Formula & Symmetry & Case & Theory & Remark & Average volume per atom [Å³ per atom] & experiment \\
\hline
Ta$_3$Co$_4$Rh & Cmmm & - & r2SCAN+rVV10 & - & 13.2 & - \\
SbTe2 & C2/m & - & HSE06+D3(BJ) & - & 30.5 & - \\
Ta$_2$MoWC$_3$ & R3m & - & PET-OMat-S (machine-learned potential) & - & 11.9 & - \\
SnSe$_2$O$_6$ & P2$_1$/c & -1.2% equibiaxial strain in (100) & SevenNet-l3i5 (machine-learned potential) & - & 15.7 & - \\
Ba$_2$V$_2$Se$_2$OF$_2$ & I4/mmm & -0.75% uniaxial deformation along [100] & r2SCAN+D3(BJ) & not the ground state & 19.0 & - \\
V$_3$Mo$_5$ & P4/mmm & -0.5% equibiaxial strain in (001) & r2SCAN & - & 14.5 & - \\
MgCdSeS & P1 & - & HSE06 & - & 25.1 & - \\
BaSrCdSb$_2$ & Cm & - & HSE06 & - & 36.3 & - \\
LaMgAg2In2 & P-3m1 & - & r2SCAN+SOC & - & 23.8 & - \\
Sc3AlN4 & C2/m & - & PET-MAD-S 1.6 (machine-learned potential) & - & 10.6 & - \\
CaAgAsO$_4$ & I-4 & - & HSE06 & - & 18.2 & - \\
ScPtCu & Cmcm & - & r2SCAN+rVV10 & - & 16.2 & - \\
3R-NbS2 & R3m & +1% biaxial strain in the (0001) plane & GFN1-xTB (tight binding) & doubtful: it relaxed to a cell whose proportions differ from the given one's by over 8% & 16.2 & - \\
AlTlBi2 & I-42d & - & r2SCAN+SOC & - & 36.8 & - \\
Y$_6$N$_3$S$_2$O & C2/m & - & r2SCAN+rVV10 & - & 16.5 & - \\
ordered Si$_{0.5}$Ge$_{0.25}$Sn$_{0.25}$ & Fmm2 & +0.5% uniaxial deformation along [001] & OFR2 & - & 25.2 & - \\
ordered Hf$_{0.5}$Ti$_{0.5}$Ag & P4mm & - & PET-MAD-S 1.6 (machine-learned potential) & - & 18.2 & - \\
Mo$_2$N & P-31m & - & TM & - & 12.2 & Mo2N (I41/amd): volume = 11.76 Å³/atom (diffraction) \\
tetragonal ZrOS & - & - & rev-vdW-DF2 & - & 13.8 & ZrOS (P213): volume = 15.40 Å³/atom (diffraction) \\
YAu$_2$Sn & I4/mmm & - & HSE06 & - & 21.4 & - \\
Hf2TiS6 & P-3m1 & - & vdW-DF3-opt1 & - & 20.6 & - \\
TaZrCN & R3m & - & optB88-vdW & - & 11.7 & - \\
CsAg5Bi2 & P3m1 & - & PET-MAD-S 1.6 (machine-learned potential) & - & 28.7 & - \\
Pb2GeSi9 & P3m1 & - & OFR2 & - & 22.8 & - \\
FeIr2Rh & I-4m2 & at 6 GPa & mBEEF & - & 13.0 & - \\
InCu$_2$Bi & Pmmn & - & HSEsol & - & 19.4 & - \\
RuPt & Pmma & - & MACE-MPA-0 (machine-learned potential) & - & 14.6 & - \\
HgSb2Se2Cl2 & C2/m & +0.8% biaxial strain in the (001) plane & optB88-vdW & - & 27.5 & - \\
Sr$_6$S$_5$ & C2/m & - & PBEsol & - & 29.0 & - \\
MgZnSi$_2$Sb$_3$P & P1 & +1.6% uniaxial deformation along [001] & PBEsol & - & 26.1 & - \\
CeIr & P63/mmc & - & HISS & - & 22.4 & - \\
MgRhCuGa & Pmmm & - & r2SCAN+SOC & - & 13.9 & - \\